| Crystal | Space group | System | Functional | Remark | Result | experiment |
|---|---|---|---|---|---|---|
| trigonal N4 Nb2 Ta1 Ti1 | P3m1, no. 156 | (0001) in-plane biaxial strain of +1.5% | DFT (LDA) | - | density of states within about 0.2 eV of the Fermi level 0.296 states/eV per atom | - |
| In2Ga2AlP5 | C222 | - | PET-OMat-S+D3(BJ) (machine-learned potential) | - | formation energy -0.33 eV per atom | - |
| PbSnO2 | P4/nmm | -1.6% biaxial strain in the (001) plane | DFT-r2SCAN | - | computed smallest direct gap 1.905 eV | - |
| trigonal ordered GaP0.5As0.5 | P3m1, no. 156 | - | MACE-MPA-0 (machine-learned potential) | - | lowest optical phonon at the zone centre (negative if imaginary) 80.61 cm⁻¹ | - |
| tetragonal Pb1 Si6 Sn1 | P-42m, no. 111 | - | DFT-r2SCAN | - | formation energy 0.21 eV per atom | - |
| tetragonal Ag1 Al1 Ir1 Pt1 | P4mm, no. 99 | - | WC | doubtful: it includes the strain energy of another functional's geometry | formation energy -0.21 eV per atom | - |
| monoclinic Mo1 O5 Zr1 | Pm, no. 6 | - | DFT-PBEsol | doubtful | mean electron effective mass 0.87 electron masses | - |
| tetragonal yttrium orthotantalate | P-4m2, no. 115 | under 7.5 GPa | DFT (LDA) | - | volume 10.6 Å³ per atom | YTaO4 (P2/c) at ambient pressure: volume 12.22 Å³/atom (diffraction) |
| tetragonal ordered Hf0.5Zr0.5O2 | P-4m2, no. 115 | (001) in-plane biaxial strain of -1.5%, no out-of-plane cell relaxation | DFT-PBE | - | lowest optical phonon at the zone centre (negative if imaginary) 96.58 cm⁻¹ | - |
| Pd2AgBi | Fm-3m | - | DFT-PBE | - | volume 18.6 Å³ per atom | - |
| Ti2TaWN4 | P3m1 | -3% biaxial strain in the (0001) plane | SCAN | - | density of states within about 0.2 eV of the Fermi level 0.369 states/eV per atom | - |
| trigonal C1 Ge1 O1 Sr1 | P3m1, no. 156 | - | DFT-r2SCAN | - | density 4.083 g/cm³; mean distance to the nearest neighbour 2.099 Å; lattice constant a 3.878 Å; lattice constant c 5.879 Å; mean distance from the Sr site to its 4 nearest neighbours 2.477 Å | - |